Calculated properties

compound  symmetry  case  theory  remark  highest zone-center phonon [cm-1]  measured
β-mercury sulfide  -  -  GGA-PBEsol  without LO-TO splitting  167  HgS (F-43m): highest zone-centre phonon = 177 cm⁻¹ (film, optical spectra)
delta′-NbN  P63/mmc  +2% biaxial strain in the (0001) plane, other dimensions held  r²SCAN  without LO-TO splitting  630  -
TiTaC2  R-3m, No. 166  -  GGA-PBEsol  without LO-TO splitting  728  -
Al2GaN3  I4/mmm, No. 139  -  GGA-PBEsol  without LO-TO splitting  708  -
YGaN2  P-4m2, No. 115  -  GGA-PBEsol  without LO-TO splitting  602  -
anatase titanium dioxide  -  -  GGA-PBEsol  without LO-TO splitting  622  highest zone-centre phonon = 639 cm⁻¹ (anatase, powder, Raman)
TaZr2NbN4  P-6m2, No. 187  -  PET-MAD-S 1.6 (machine-learned potential)  without LO-TO splitting  689  -
Nb3W3Al2  R32  -  r²SCAN  without LO-TO splitting  322  -
CdHgSSe  P3m1  -  GGA-PBEsol  without LO-TO splitting  256  -
Ga2AlAs3  I-4m2, No. 119  [100] axis strained uniaxially by +2.25%  GGA-PBEsol  without LO-TO splitting  365  -
PdCuSn2  P-3m1, No. 164  -  GGA-PBEsol  without LO-TO splitting  222  -
vacancy-ordered double perovskite cesium hexachloroplumbate(IV)  Fm-3m, No. 225  -  GGA-PBEsol  without LO-TO splitting  265  -
Cu3Au-type HfIr3  -  -  r²SCAN  without LO-TO splitting  175  -
rhombohedral Al4C3  R-3m  at 8 GPa  GGA-PBEsol  without LO-TO splitting  902  Al4C3 (R-3m) at ambient pressure: highest zone-centre phonon = 864.4 cm⁻¹ (powder, Raman)
tetragonal thallium indium diselenide  -  -  r²SCAN  without LO-TO splitting  232  -
hcp Ag  P63/mmc  +1% uniaxial strain along [1-100]  SCC-DFTB (tight binding)  without LO-TO splitting  105  -
β-sodium azide  -  -  GGA-PBEsol  without LO-TO splitting  2213  -
rock-salt BaTe  Fm-3m  -  GGA-PBEsol  without LO-TO splitting  95  -
MgZnTe2  R3m, No. 160  -  GGA-PBEsol  without LO-TO splitting  265  -
CaZn2Sb2  P-3m1, No. 164  under an applied pressure of 6 GPa  GGA-PBEsol  without LO-TO splitting  213  -
InAlO3  R3m, No. 160  -  GGA-PBE  without LO-TO splitting  631  -
rock-salt YSb  Fm-3m  on the lattice of LaSb  RPBE  without LO-TO splitting  99  -
AuAg2In  P-3m1, No. 164  -  r²SCAN  without LO-TO splitting  160  -
TiCuAl  I4mm, No. 107  -  PET-OMat-S (machine-learned potential)  without LO-TO splitting  296  -